compound  symmetry  case  functional  remark  result  measured
zinc-blende magnesium telluride  -  -  PBE  -  V/N 34.4 Å^3/atom  MgTe (P63mc): volume 32.42 Å³/atom (diffraction)
HfNTi  Pmn2<sub>1</sub>  -  PBEsol  -  V/N 13.6 Å^3/atom  -
ordered PbS<sub>0.5</sub>Se<sub>0.5</sub>  Pmn2<sub>1</sub>  -  PET-MAD-S 1.6 (machine-learned potential)  doubtful: it includes the strain energy of another functional's geometry  formation enthalpy -0.69 eV atom⁻¹  -
ordered W<sub>0.5</sub>Mo<sub>0.5</sub>SSe  P3m1  +1% biaxial strain in the (0001) plane  PET-OMat-S+D3(BJ) (machine-learned potential)  -  strain-induced change in total energy 2.788 meV atom⁻¹; avg. in-plane stress (+ = tension) 2.368 GPa  -